{"formula": "AlIrCo", "sg": "No. 216", "xc": "DFT (PBEsol)", "formation energy per atom [eV/atom]": -0.05}
{"formula": "TaU2", "sg": "No. 191", "xc": "r2SCAN meta-GGA", "ρ [g cm⁻³]": 19.00, "mean distance to the closest neighbouring atom [angstrom]": 2.806, "length of lattice vector a [angstrom]": 4.839, "c [angstrom]": 2.831, "Ta-site bond length averaged over the 14 nearest neighbours [angstrom]": 3.089}
{"formula": "Cs2SnO2", "sg": "P-1", "case": "on the lattice of Cs2PbO2", "xc": "r2SCAN0", "computed E_g [eV]": 3.17}
{"formula": "InCuBr4", "sg": "No. 82", "xc": "r2SCAN meta-GGA", "electron effective mass m* [m₀]": 0.42}
{"formula": "FeCs3O4", "sg": "No. 139", "xc": "DFT (PBEsol)", "volume per atom [Å³ per atom]": 22.1}
{"formula": "Zn3HgS2Se2", "sg": "R3m", "xc": "DFT (PBEsol)", "volume per atom [Å³ per atom]": 22.3}
{"formula": "ScAuAg", "sg": "I4mm", "xc": "DFT (PBEsol)", "B_0 [GPa]": 121}
{"formula": "hexagonal lanthanum oxysulfide", "case": "+4.5% equibiaxial strain in (0001)", "xc": "MACE-MPA-0 (machine-learned potential)", "strain energy E_s [meV/atom]": 33.95, "average in-plane stress (σ_xx + σ_yy)/2 (tensile > 0) [GPa]": 5.572}
{"formula": "C20H18N4", "sg": "P-1", "xc": "HSE06+D3(BJ)", "remark": "doubtful: the cell isn't fully relaxed", "computed smallest direct gap [eV]": 2.976}
{"formula": "RhNi3Al4", "sg": "P4/mmm", "xc": "rVV10", "formation energy per atom [eV/atom]": -0.73}
{"formula": "CS2 (carbon disulphide)", "sg": "No. 64", "xc": "r2SCAN+rVV10", "length of lattice vector a [angstrom]": 6.129, "unit cell dimension b [angstrom]": 5.367, "c [angstrom]": 9.207, "ρ [g cm⁻³]": 1.670, "mean distance to the closest neighbouring atom [angstrom]": 1.553, "minimum C–neighbor distance d_min [angstrom]": 1.553, "observed": "a = 6.344, b = 5.524, c = 8.997 Å (single crystal, 143 K, single-crystal X-ray diffraction, on the paper's own axes), density 1.554 g/cm³"}
{"formula": "MnTiTe4", "sg": "No. 164", "case": "+1.5% equibiaxial strain in (0001)", "xc": "rev-vdW-DF2", "length of lattice vector a [angstrom]": 3.821, "c [angstrom]": 12.37, "ρ [g cm⁻³]": 6.511, "mean distance to the closest neighbouring atom [angstrom]": 2.722, "shortest Ti–X distance (X in the first shell) [angstrom]": 2.778, "longest Ti–neighbour distance in the first coordination sphere [angstrom]": 2.778}